DFT results

Task: estimate the DFT-r2SCAN result for Ti5NbN6 (space group P-3m1) (uniaxially strained by +1.5% along [1-100]).
Answer: volume 9.8 Å³ per atom

Task: estimate the MACE-MPA-0 (machine-learned potential) result for Ca2ZrSnO6 (space group Pmm2).
Answer: volume 14.3 Å³ per atom

Q: What does DFT-PBE give for BaCaCd4Sb4 (space group P2/m) (uniaxially strained by +1.5% along [010])?
A: The volume is 31.7 Å³ per atom.

Q: What does DFT (LDA) give for VPtNi (space group Imm2)?
A: The volume is 12.4 Å³ per atom.

Task: estimate the DFT-r2SCAN result for Ta2NbVO10 (space group Pm) ((001) biaxial strain, ε = -1.6%).
Answer: volume 13.2 Å³ per atom

Task: estimate the PBE+D3 result for SiO2 (space group P3121).
Answer: volume 12.5 Å³ per atom
Experiment gives it a volume of 12.55 Å³/atom (diffraction).

Task: estimate the DFT-PBEsol result for FeS (space group P63/mmc) (P = 2 GPa) (remark: doubtful).
Answer: volume 11.6 Å³ per atom
When FeS (P-62c) at ambient pressure is measured, the volume is 15.08 Å³/atom (294 K, diffraction).

Q: What does Buckingham (force field) give for rutile (TiO2) (uniaxially strained by -1% along [001])?
A: The volume is 10.1 Å³ per atom.
In the lab, unstrained TiO2 (P42/mnm) shows a volume of 10.38 Å³/atom (diffraction).

Q: What does DFT-PBEsol give for Ni7Al2Pb2 (space group P-6m2)?
A: The volume is 13.6 Å³ per atom.

Q: What does SevenNet-l3i5 (machine-learned potential) give for TiGe3O6 (space group P4/mmm)?
A: The volume is 11.3 Å³ per atom.

Q: What does DFT-PBE give for tetragonal LaC2 (P = 6 GPa)?
A: The volume is 16.1 Å³ per atom.
In experiments on LaC2 (I4/mmm) at ambient pressure, the volume is 16.95 Å³/atom (diffraction).

Q: What does PET-OMat-S (machine-learned potential) give for BiSb (space group P4/mmm)?
A: The volume is 32.8 Å³ per atom.

Q: What does DFT-r2SCAN give for InAlSb2 (space group P3m1)?
A: The volume is 32.3 Å³ per atom.

Q: What does PBE+D3(BJ) give for InGa3Se3S (space group P3m1) ((0001) biaxial strain, ε = +0.75%)?
A: The volume is 25.1 Å³ per atom.

Q: What does PET-OMAD-S (machine-learned potential) give for ordered SnS0.125Te0.875 (space group Pmmm) ((100) biaxial strain, ε = -2%)?
A: The volume is 29.4 Å³ per atom.

Task: estimate the DFT-PBE result for ordered InP0.25As0.75 (space group I-42m).
Answer: volume 28.8 Å³ per atom